Simulation summary

Calculations on CuCr2O4 in Fd-3m with DFT (PBEsol) yield a largest on-site spin moment of 2.570 μB. Experiment gives CuCr2O4 (Fddd) an ordered moment of 2.61 μB (for Cr, 2 K, neutron powder diffraction).

Calculations on MnI₂ in C2/m (+3.6% uniaxial strain along [010]) with rev-vdW-DF2 yield a largest on-site spin moment of 4.307 μB, an E_strain of 5.159 meV per atom and an axial stress under uniaxial loading (tensile positive) of 1.371 GPa. When unstrained MnI2 (CdI2 type, P-3m1) is measured, the ordered moment is 4.6 μB (for Mn, helimagnetic phase).

With DFT (PBEsol), we obtain for Sr₂FeO₃Cl in P4/nmm (+1.5% uniaxial strain along [110]) a largest on-site spin moment of 3.508 μB, an E_strain of 1.501 meV per atom and an axial stress under uniaxial loading (tensile positive) of 2.368 GPa. In the lab, Sr2FeO3Cl (P4/nmm) shows an ordered moment of 3.93 μB (for Fe, at 4 K, by neutron diffraction, on a powder).

Calculations on MnIn₂O₄ in Fd3̄m (+1.5% biaxial strain in the (001) plane) with AM05+U yield a largest on-site spin moment of 4.596 μB.

Calculations on CrSbO₄ in Cmcm with DFT (PBEsol) (remark: not the ground state) yield a largest on-site spin moment of 2.609 μB.

Calculations on a 2D sheet of H₂FeO₂ (-0.5% biaxial strain in its plane) with hybrid DFT (HSE06) yield a largest on-site spin moment of 3.504 μB.

Calculations on Ta6V3Ni3C2 in Imm2 with DFT (PBE) yield a largest on-site spin moment of 0.000 μB.

With PBE+U, we obtain for RbLaVO4 in P4/nmm a largest on-site spin moment of 1.000 μB.

With PBE+U, we obtain for Na₂ScCoF₇ in C2/m a largest on-site spin moment of 2.790 μB.

With DFT (r2SCAN), we obtain for CrO in P42/mmc (-1.6% biaxial strain in the (001) plane) a largest on-site spin moment of 3.375 μB, an E_strain of 3.612 meV per atom and an average of the two in-plane principal stresses (tension taken as positive) of -2.886 GPa.

Calculations on MnTiO₂Br₂ in Pmm2 (on the lattice of MnZrO2Br2) with vdW-DF-cx yield a largest on-site spin moment of 4.267 μB.

With AM05, we obtain for cubic CuRh₂O₄ a largest on-site spin moment of 0.137 μB. In experiments on CuRh2O4 (I41/amd), the ordered moment is 0.56 μB (for Cu, reduced by quantum fluctuations, at 4 K, by neutron diffraction, on a powder).